[HSE12s] Sr2RuAlO6 (space group No. 225), +1.5% biaxial strain in the (001) plane (remark: not the ground state): volume = 11 Å³ per atom
[MACE-MPA-0 (machine-learned potential)] CdGeTeO6 (space group No. 149): volume = 13 Å³ per atom
[LDA] VSnS2Te2 (space group No. 156) (remark: doubtful): volume = 23 Å³ per atom
[rev-vdW-DF2] Pb3MgSnTe5 (space group No. 160): volume = 34 Å³ per atom
[HSE12] Ru3WO8 (space group No. 71): volume = 11 Å³ per atom
[PBEsol] MgZnS2 (space group No. 122): volume = 21 Å³ per atom
[HSE06] NaCd2AlSe3S (space group Cm): volume = 27 Å³ per atom
[HSE06] GePb5C2 (space group No. 160): volume = 25 Å³ per atom
[sX-LDA] cubic BaSnO3 (space group No. 221): volume = 13 Å³ per atom; vs expt.: volume = 13.87 Å³/atom (diffraction)
[PBEsol] GeSi7 (space group P-43m), -1.2% uniaxial strain along [111]: volume = 20 Å³ per atom
[LDA] MgHfSe3 (space group No. 148): volume = 23 Å³ per atom
[HSE06] La2PSb (space group No. 123): volume = 31 Å³ per atom
[PET-OMAD-S (machine-learned potential)] AgLi2AsS4 (space group No. 121): volume = 20 Å³ per atom
[PBEsol] InGa4AlNP5 (space group No. 8): volume = 19 Å³ per atom
[rVV10] MgBiSbF12 (space group No. 1), +3% biaxial strain in the (001) plane: volume = 14 Å³ per atom
[PBEsol] InGaAl3N5 (space group No. 160): volume = 12 Å³ per atom